Calculated properties

Task: estimate the GW (G₀W₀@r²SCAN) result for GeH3BCl5AsSi in P2_1/m (under an applied pressure of 1 GPa).
Answer: calculated minimum direct band gap 4.778 eV

Q: What does WC give for BaAgAl6 in P4/mmm?
A: The average volume per atom is 21.3 Å³/atom.

Q: What does DFT-PBEsol give for TiZrVS6 in P3m1 (fixed HfZrVS6 cell)?
A: The net spin moment is 0.12 Bohr magnetons per atom.

Task: estimate the PBEsol+D3(BJ) result for Cd3S2Te in Cm (+1.5% (001) biaxial strain).
Answer: calculated band gap 0.51 eV

Task: estimate the WC result for lead hafnium oxide in Amm2 (fixed PbTiO3 cell).
Answer: calculated minimum direct band gap 2.655 eV
When unstrained PbHfO3 (perovskite, Pbam) is measured, the band gap is 3.4 eV (optical measurement).

Q: What does r²SCAN+rVV10 give for TaNb2Cr2N5 in Imm2?
A: The net spin moment is 0.52 Bohr magnetons per atom.

Task: estimate the DFT-r2SCAN result for BaTeSe2 in P4mm (remark: doubtful: the k-mesh, or the interpolation on it, may be too coarse).
Answer: average DOS within approximately ±0.2 eV of the Fermi level 0.014 states/eV per atom

Q: What does PBEsol+DMFT give for Mn2RuAuSb2 in P-4m2?
A: The largest long-lived d-shell local moment in the paramagnetic state is 3.772 Bohr magnetons and the highest instantaneous on-site magnetic moment of the d electrons is 3.887 Bohr magnetons.

Task: estimate the v2-sregTM result for rock-salt YSe in Fm-3m.
Answer: calculated band gap 0.00 eV
Measurements on it find a band gap of 0 eV (a metal, no gap).

Q: What does SOGGA give for Mg2Hf7O16 in R-3 (remark: doubtful: it includes the strain energy of another functional's geometry)?
A: The E_f is -3.37 eV per atom.

Task: estimate the PET-OMat-S (machine-learned potential) result for zinc telluride in R3m.
Answer: bulk elastic modulus 41 GPa
As measured, ZnTe (cubic ZnS type, F-43m) has a bulk modulus of 51 GPa (mean cation polyhedral modulus, equals crystal's by symmetry).

Task: estimate the DFT (LDA) result for an atomically thin sheet of PbFI (εyy = +2%, other strain components zero, y in-plane and ⊥ shortest lattice vector).
Answer: lowest optical-branch frequency at the BZ center (negative for an imaginary mode) 42.48 cm^-1